r2SCAN predicts that 4H-GaAs has a compression modulus of 72 GPa. Measurements on GaAs (F-43m) find a bulk modulus of 74.8 GPa.
r2SCANh gives TiZn16Sn7Si8P32 (P-4) an atomic volume of 20.6 Å³/atom.
HSE06 gives O3-NaCrO2 (R-3m) a theoretical lowest direct bandgap of 4.90 eV, a crystallographic density D_x of 4.38 g cm⁻³ and an energy relative to the most stable decomposition products of -182 meV/atom.
r2SCAN gives MnNiAl2 (I4/mmm) an atomic volume of 12.7 Å³/atom.
the study of adsorption in HSE06 (starting from r2SCAN's structures) predicts that the (0001) surface of corundum-type Mg4Ta2O9 (P-3c1) (slab: large) has an E_ads of OH (HSE06) of 2.14 eV.
r2SCAN gives Pd29Tl7 (Pmm2) a shear modulus G of 39 GPa and a modulus of elasticity of 107 GPa.
RPBE against the same mixture relaxed again gives TaNi (P4/nmm) (compare: mixture) a RPBE energy relative to the mixture of competing phases of 29 meV/atom.
r2SCAN gives V2WS4 (P-1) a theoretical E_g of 0.00 eV.
r2SCAN gives Hg5Ir3Te6 (Cmcm) a formation energy per atom of -0.15 eV atom⁻¹.
r2SCAN+rVV10 predicts that Ta8As3Se (P4mm) has a crystallographic density D_x of 13.58 g cm⁻³, an energy relative to the most stable decomposition products of 55 meV/atom, a cohesive energy of 7.01 eV atom⁻¹ and a N(E_F) of 0.35 per eV per atom.
r2SCAN+U predicts that CuMg6Ni11O18 (P1) has a shear modulus G of 111 GPa and a modulus of elasticity of 281 GPa.
RPBE predicts that Ti2C (P-3m1) (compare: mixture) has a volume V from the Hammer–Hansen–Nørskov functional (RPBE) of 13.66 Å³/atom and a formation energy computed using the RPBE functional of -0.584 eV atom⁻¹.
r2SCAN+rVV10 predicts that the (0001) surface of BiSnNb2S4 (P-3m1) has a surface formation energy of 0.23 J m-2.
r2SCAN+rVV10, against HSE06's band edges gives a hydrogen interstitial in Ge4Se3S (Pm) a depth of the donor charge transition level from the CBM of 0.52 eV, an acceptor ionization energy ΔE_A from the valence band edge of 0.96 eV, a depth of the defect's deepest level from the nearer band edge of 0.52 eV and a formation energy of H_i⁺ at the VBM of 0.60 eV.
r2SCAN gives Ba2DyTaO6 (I4/m) (remark: 4f moments left out) a magnetization M of 0.00 μB/atom.
HSE06 predicts that Ca5V4O15 (P321) has a theoretical E_g of 2.97 eV.
r2SCAN gives Ta2S (P4/nmm) a formation energy per atom of -0.68 eV atom⁻¹.
HSE06 gives double perovskite Ba2ScNbO6 (Fm-3m) a theoretical lowest direct bandgap of 4.23 eV.
vdW-DF-cx gives tetragonal GeS2 (I-42d) an atomic volume of 23.1 Å³/atom. As measured, it has a volume of 22.88 Å³/atom (diffraction).
r2SCAN predicts that Ba6Si2O (P21/c) has a crystallographic density D_x of 4.39 g cm⁻³, an energy relative to the most stable decomposition products of 63 meV/atom and a cohesive energy of 3.57 eV atom⁻¹.
r2SCAN predicts that Ga2SeS (R3m) has a crystallographic density D_x of 4.32 g cm⁻³, an energy relative to the most stable decomposition products of 12 meV/atom and a cohesive energy of 3.51 eV atom⁻¹.
HSE06 gives HgCl2 (P42/mnm) a theoretical E_g of 3.29 eV. When HgCl2 (Pnma) is measured, the band gap is 4.4 eV.
r2SCAN gives CsVO2(SO4) (Pbcm) a compression modulus of 21 GPa.
r2SCAN predicts that CsBa3Sc12Ge4N9 (P4/nmm) has a shear modulus G of 37 GPa and a modulus of elasticity of 90 GPa.
r2SCAN+U ΔSCF, scaled to measurement gives YOI (P4/nmm) an estimated E_abs (Ce³⁺, lowest 4f→5d) of 3.20 eV.
HSE06 gives MgS2O3 (Pnma) a theoretical E_g of 5.62 eV.
r2SCAN+rVV10 predicts that Hg3ZnF4 (R-3) has a magnetization M of 0.00 μB/atom.
PBEsol predicts that Rh3In5Te2 (I-43m) has a crystallographic density D_x of 9.16 g cm⁻³, an energy relative to the most stable decomposition products of 18 meV/atom and a N(E_F) of 0.48 per eV per atom.
HSE06 predicts that YAl3Te6 (P-31c) has a theoretical lowest direct bandgap of 2.41 eV and a theoretical E_g^SOC of 2.16 eV.
r2SCAN+rVV10 gives the (20-1) surface of Cs2LaNdSe4 (P2/m) a surface formation energy of 0.55 J m-2.
r2SCAN gives a (131)-oriented SrRhGe3 surface (Cmmm) a surface formation energy of 0.84 J m-2.
r2SCAN predicts that Ba8Ga4HfTiTe2O24 (R-3m) has an atomic volume of 13.5 Å³/atom.